DFT results

GGA-PBEsol gives HfZrTiN3 (Imm2) ((001) in-plane biaxial strain of +0.75%) an a-axis lattice constant of 3.158 angstrom, a b-axis lattice constant of 4.473 angstrom, a cell length c of 9.354 angstrom, a calculated density of 9.041 g/cm^3, an avg. NN distance rNN of 2.193 angstrom and a shortest Zr–neighbor distance in the first coordination shell of 2.236 angstrom.
GGA-PBE predicts that Co5Pd3Si2Ge2 (Pmm2) (4.5 GPa) has a cell volume per atom of 12.3 A^3/atom.
GGA-PBE gives Ni6InAs (P4/mmm) a cell volume per atom of 12.3 A^3/atom.
PET-OMAD-S (machine-learned potential) gives Sn (P63/mmc) a bulk modulus K of 41 GPa. Measurements on Sn (tetragonal, I41/amd) find a bulk modulus of 57 GPa (isothermal).
GGA-PBEsol gives LiRuN (P63mc) (+2.4% biaxial strain in (0001), no Poisson relaxation) (remark: without LO-TO splitting) a highest phonon wavenumber at q = 0 (without LO–TO splitting) of 604 cm⁻¹.
optB88-vdW predicts that ordered Si0.5Ge0.5 (Cm) has a shear sound speed (polycrystalline) of 3.829 km s⁻¹ and a Debye temperature ΘD from the average sound velocity of 447.6 K.
PBE+D3(BJ) gives VWN2Se2 (P4/mmm) (remark: doubtful: the average over energy may be far from the value at the Fermi level itself, and can even change the other way) a mean density of states in a window of roughly ±0.2 eV centred on EF of 0.636 states/eV per atom and a spin polarization around the Fermi energy of 21.83 %.
HSE06@PBE predicts that SnO2 (P3121) has a theoretical Eg (direct) of 3.044 eV. Experimentally, SnO2 (P42/mnm) has a band gap of 3.6 eV (300 K, optical).
GGA-PBEsol gives MnCoNi6 (P4/mmm) (+2% uniaxial strain along [001]) a mean transverse normal strain of -0.703 %.
GGA-PBE predicts that CdHgSTe (Pmm2) ((001) in-plane biaxial strain of -0.5%) has a strain energy per atom of 0.248 meV/atom and a mean in-plane stress σ∥ (positive = tensile) of -0.205 GPa.
GGA-PBEsol predicts that HfZrSe4 (R-3m) (-1% biaxial strain in the (0001) plane) has an a-axis lattice constant of 4.905 angstrom, a cell length c of 17.99 angstrom, a calculated density of 7.783 g/cm^3, an avg. NN distance rNN of 2.666 angstrom, a shortest Hf–neighbor distance in the first coordination shell of 2.644 angstrom and a largest Hf–ligand distance in the first coordination shell of 2.849 angstrom.
GGA-PBEsol gives cubic SrCl2 (Pbcn starting configuration) a formation energy of -2.58 eV atom⁻¹. Measurements on it find a formation enthalpy of -828.4 kJ/mol (298 K).